Calculated properties

| crystal | space group | case | functional | result | observed |
|---|---|---|---|---|---|
| Sr3Fe3Si2SbO14 | P321 | spins up-up-down | PBEsol+SOC | max. atomic spin moment ms 3.904 μB; largest orbital moment magnitude on any atom 0.017 μB; total energy with respect to the ferromagnetically initialised state -50.39 meV per Fe atom | Sr3Fe3Si2SbO14 (P321): ordered moment 4.31 μB (for Fe, 1.8 K, neutron powder diffraction) |
| Gd2MoO2 | I4/mmm | +2% uniaxial strain along [001], other dimensions held | DFT-HSE06 | max. atomic spin moment ms 6.864 μB | - |
| Ga2MnBa2O6 | R-3m, #166 | - | DFT (LDA) | max. atomic spin moment ms 2.749 μB; magnetocrystalline anisotropy energy E_MCA (positive favors an easy axis) 0.005 meV/atom; uniaxial magnetocrystalline anisotropy constant Ku (positive for easy axis) 0.053 MJ/m³; orbital magnetic moment μL of the most magnetic species -0.010 μB | - |
| Eu2O2Se | P-3m1, #164 | - | DFT-HSE06 | max. atomic spin moment ms 5.913 μB | - |
| TlOsCl6 | R-3m, #166 | - | DFT (LDA) | max. atomic spin moment ms 1.504 μB | - |
| Ti2ZrMoO8 | P422, #89 | pressurized to 3 GPa | rMS-RPBEl | max. atomic spin moment ms 1.646 μB | - |
| Ga2NiS4 | C2/m, #12 | ε_biax = -4.5% in the (001) plane, all other strains zero | r2SCAN+D3(BJ) | max. atomic spin moment ms 1.279 μB | - |
| NiCrF6 | R-3, #148 | - | DFT-PBEsol | max. atomic spin moment ms 1.771 μB | - |